DFT results

When monoclinic Cu3NaRu2S6 (space group C2/m) (+1.12% [100]/[010] shear strain) is calculated with DFT-PBE, the avg. NN distance rNN is 2.236 Å, the minimum distance from Na to its nearest neighbors is 2.800 Å and the longest Na–neighbour distance in the first coordination sphere is 2.871 Å.
When monoclinic AgKSc2Se4 (space group P2/m) is calculated with DFT-PBEsol, the formation energy from the elements is -1.31 eV/atom.
When Pb2TeS5 (space group C2/c) is calculated with LAK (remark: doubtful: it includes the strain energy of another functional's geometry), the formation energy from the elements is -0.19 eV/atom.
We ran EAM (force field) on MgAg (space group R-3m) (-4.5% biaxial strain in the (0001) plane) (remark: doubtful: it relaxed to a cell whose proportions differ from the given one's by over 8%) and found that its mean atomic volume is 18.3 Å³ per atom. Measurements on unstrained MgAg (Pm-3m) find a volume of 17.64 Å³/atom (diffraction).
We ran SevenNet-l3i5 (machine-learned potential) on orthorhombic CdF4Mg (space group Cmmm) and found that its lowest zone-centre optic mode frequency (negative when imaginary) is 58.53 cm-1.
We ran PBE+U on orthorhombic Ge2MnO8Pr2 (space group Imm2) and found that its formation energy from the elements is -2.83 eV/atom.
When TaAl3 (space group Cmmm) (on the lattice of TaW3) is calculated with DFT-PBE, the electronic DOS in a window of about ±0.2 eV centered on the Fermi energy is 0.466 states/eV per atom and the average electron speed at the Fermi level is 6.637 10⁵ m/s.
When geikielite (MgO3Ti) (space group R-3) is calculated with DFT-PBEsol, the ρ_calc is 3.911 g/cm3, the avg. NN distance rNN is 1.899 Å, the a is 5.050 Å, the unit cell dimension c is 13.86 Å and the average of the 6 shortest interatomic distances from the Ti site is 1.978 Å. Measurements on it find a density of 3.84 g/cm³ (rhombohedral) and a = 5.054, c = 13.905 Å (geikielite, powder, 298 K, after cooling from 890 C, X-ray diffraction).
When trigonal CdSb2Sn (space group P3m1) is calculated with PW91, the electronic DOS in a window of about ±0.2 eV centered on the Fermi energy is 0.262 states/eV per atom.
When B19 IrMo (space group Pmma) is calculated with DFT-r2SCAN, the electronic DOS in a window of about ±0.2 eV centered on the Fermi energy is 0.631 states/eV per atom and the average electron speed at the Fermi level is 5.817 10⁵ m/s.
When RuNiGe2 (space group P21) (+1.5% biaxial strain in the (010) plane) is calculated with DFT-PBE, the E_strain is 4.018 meV/atom and the direction-averaged in-plane stress σip (positive for tension) is 3.156 GPa.
We ran DFT (LDA) on LiZnP (space group F-43m) (+1% uniaxial strain along [001]) and found that its E_strain is 0.554 meV/atom and its σ_uniaxial (tensile > 0) is 1.218 GPa.